First-principles data

compound; symmetry; system; experimental value; functional; volume [Å3/atom]
AlB2-type zirconium diboride; -; -; volume = 10.18 Å³/atom (diffraction); r2SCAN+D3(BJ)-ATM; 10.2
CsMg4As3; P4/mmm; -; -; MS0; 27.3
Ni2AuIn2; P3m1; -; -; LDA; 16.2
CN; Pnnm; -; -; PET-OMat-S (machine-learned potential); 6.3
Pt4Si3Ge; Pm; -; -; PBEsol; 15.2
RbKZnSn; P21/m; -; -; r²SCAN; 37.4
SbTeBr; P21/m; -; -; HSE06+D3(BJ); 31.8
MgThBr6; P-31m; -; -; HSE06+D3(BJ); 32.8
ordered HgSi0.25Ge0.75Se; Cm; -; -; LDA; 23.0
Na2ThSnS4; P2/m; -; -; r²SCAN; 24.6
V; Im-3m; -; volume = 13.88 Å³/atom (diffraction); AM05; 13.0
ilmenite-type zinc metastannate; R-3; (0001) biaxial strain, ε = -1.5%; -; SevenNet-l3i5 (machine-learned potential); 11.7
Hf2InC; R3m; -; -; r2SCAN+rVV10; 17.4
Al3As2Sb; P3m1; (0001) biaxial strain, ε = -1%; -; PET-MAD-S 1.6 (machine-learned potential); 24.7
Nb5Pt; Cmmm; -; -; PBEsol; 17.0
L12 NbRu3; -; (111) biaxial strain, ε = -0.8%; -; r²SCAN; 14.3